When unstrained HfO2 (P21/c) is measured, the highest zone-centre phonon is 773 cm⁻¹ (Raman scattering). At the GGA-PBEsol level, anatase HfO2 [I41/amd] (+2% uniaxial strain along [001]) (remark: without LO-TO splitting) shows a top optical phonon of 666 cm-1.
At the r2SCAN meta-GGA level, NbRhZn [#107] shows a resistivity times mean free path, ρλ (in the basal plane) of 15.88 10⁻¹⁶ Ω m² and a resistivity times mean free path, ρλ (along c) of 14.64 10⁻¹⁶ Ω m².
According to TM, ordered Cd₀.₂₅Zn₀.₇₅O [#38] (remark: doubtful: the cell isn't fully relaxed) has a volume of 13.6 Å³/atom.
At the r2SCAN meta-GGA level, BeCd3S4 [P-43m] (remark: without LO-TO splitting) shows a top optical phonon of 454 cm-1.
Measurements on unstrained W0.5Mo0.5S2 (alloy, P63/mmc) find a smallest direct gap of 1.85 eV (photoluminescence). At the N12-SX level, ordered W₀.₅Mo₀.₅S₂ [#187] (+4.5% biaxial strain parallel to (0001)) shows a theoretical smallest direct gap of 1.413 eV.
At the r2SCAN meta-GGA level, SrCuIn₂Ge [#107] shows a density of 6.561 g/cm³, a mean distance to the nearest neighbour of 2.693 Å, a lattice constant a of 4.472 Å, a lattice constant c of 11.47 Å and a mean distance from the Cu site to its 5 nearest neighbours of 2.618 Å.
According to GGA-PBEsol, LuNi₄Au [#216] has a density of states within about 0.2 eV of the Fermi level of 1.071 states/eV per atom.
According to HSE06 hybrid DFT, AgInS₂O₈ [#12] has a volume of 14.5 Å³/atom.
In experiments on PtO (P42/mmc), the highest zone-centre phonon is 657 cm⁻¹ (B1g, highest of Raman-active modes only, Raman scattering). According to r2SCAN meta-GGA, PtO [P42/mmc] (remark: without LO-TO splitting) has a top optical phonon of 640 cm-1.
When unstrained BP (F-43m) is measured, the refractive index is 3 (at 632.8 nm, 298 K, Brewster angle). When unstrained BP (zincblende, F-43m) is measured, the electronic permittivity is 8.6. At the r2SCAN+D3(BJ)-ATM level, c-boron monophosphide (ε_[110] = -1%, uniaxial) shows a lowest optical phonon at the zone centre (negative if imaginary) of 826.9 cm⁻¹, a mean electronic relative permittivity of 8.735 and a long-wavelength refractive index (mean over directions) of 2.955.
According to HSE06 hybrid DFT, ZrNi₆Al [#123] (+3% biaxial strain parallel to (110)) has a theoretical band gap of 0.00 eV.
At the PET-OMat-S (machine-learned potential) level, PtNi₅ [#187] shows an energy of formation of 0.06 eV/atom.
At the r2SCAN meta-GGA level, Hf₂ZrTiO₈ [#35] (+1.2% biaxial strain parallel to (001)) shows a lattice constant a of 6.835 Å, a lattice constant b of 6.857 Å, a lattice constant c of 6.290 Å, a density of 7.030 g/cm³, a mean distance to the nearest neighbour of 2.029 Å and a shortest distance from Hf to its first shell of neighbours of 2.075 Å.
At the r2SCAN meta-GGA level, SrCaMgBiSb [#36] shows a density of 4.964 g/cm³, a mean distance to the nearest neighbour of 3.058 Å, a lattice constant a of 4.758 Å, a lattice constant b of 18.33 Å, a lattice constant c of 7.407 Å and a mean distance from the Bi site to its 6 nearest neighbours of 3.231 Å.
According to PET-OMAD-S+D3(BJ) (machine-learned potential), In₆P₂As₃Sb [#25] has a lowest optical phonon at the zone centre (negative if imaginary) of 31.46 cm⁻¹, a mean lattice thermal conductivity at 300 K of 8.063 W/(m K) and a mean lattice thermal conductivity at 300 K with a single isotope of each element of 8.077 W/(m K).
At the r2SCAN meta-GGA level, V₄Au₃ [#191] shows a volume of 15.7 Å³/atom.
At the HSE06 hybrid DFT level, dihafnium silicide [#140] (ε_[110] = -2%, uniaxial) shows a density of states within about 0.2 eV of the Fermi level of 0.341 states/eV per atom, an energy relative to the unstrained cell of 5.681 meV/atom and a uniaxial stress, positive in tension of -4.893 GPa.
At the GGA-PBEsol level, Nb4AlGeC2 [P-6m2] shows a volume of 14.2 Å³/atom.
According to r2SCAN meta-GGA, MgAgCl₃ [#148] has a volume of 22.3 Å³/atom.
According to r2SCAN+rVV10, YAu₂Si₂ [#139] (same cell size and shape as YCu₂Si₂) has a density of states within about 0.2 eV of the Fermi level of 0.174 states/eV per atom.
At the optB86b-vdW level, NbBTe [#166] shows an energy of formation of -0.59 eV/atom.
At the GGA-PBEsol level, Mg5VO6 [C2/m] shows a volume of 9.4 Å³/atom.
At the HSE06 hybrid DFT level, Zr₂SiGeTeSe [#25] shows a theoretical band gap of 0.00 eV.
As measured, AgGaO2 (R-3m) has a band gap of 2.5 eV (3-layer polytype, powder, diffuse reflectance). At the DFT-LDA level, α-AgGaO2 [R-3m] shows a theoretical band gap of 0.62 eV.
As measured, unstrained SnO2 (P42/mnm) has a density of 6.95 g/cm³ (298 K). As measured, unstrained SnO2 (cassiterite, P42/mnm) has a = 4.73, c = 3.18 Å. At the r2SCAN meta-GGA level, rutile SnO2 [P42/mnm] (-3% biaxial strain in the (110) plane) shows a lattice constant a of 4.724 Å, a lattice constant c of 3.111 Å, a density of 7.213 g/cm³, a mean distance to the nearest neighbour of 2.016 Å, a shortest distance from Sn to its first shell of neighbours of 1.994 Å and a longest distance from Sn to its first shell of neighbours of 2.071 Å.
According to SCAN, half-Heusler LiMgAs has a volume of 19.4 Å³/atom.
According to SOGGA11, TiCu₂ [#227] has a density of states within about 0.2 eV of the Fermi level of 1.145 states/eV per atom, a spin polarisation near the Fermi level of 31.21 %, a largest spin moment on one atom of 1.156 μB and an energy relative to the P6/mmm structure of 69.11 meV/atom.
According to GGA-PBEsol, HfTaAu [#129] has a density of states within about 0.2 eV of the Fermi level of 0.774 states/eV per atom, a shear modulus (Hill average) of 68.61 GPa, a Young's modulus (Hill average) of 181.6 GPa, an elastic constant C11 of 225.3 GPa, an elastic constant C12 of 135.5 GPa and an elastic constant C13 of 140.9 GPa.
According to PET-OMat-S (machine-learned potential), Sr₂Se₃ [#109] (at 2 GPa) (remark: without LO-TO splitting) has a top optical phonon of 220 cm-1.
At the GGA-PBEsol level, Hf2TiRu3Fe3Ge3 [Imm2] shows a bulk modulus of 228 GPa.
At the r2SCAN meta-GGA level, Ca₂Ir₃Si [#166] shows a resistivity times mean free path, ρλ (along c) of 12.81 10⁻¹⁶ Ω m².
According to PET-OMAD-S (machine-learned potential), MgPbS₂ [#12] (remark: without LO-TO splitting) has a top optical phonon of 265 cm-1.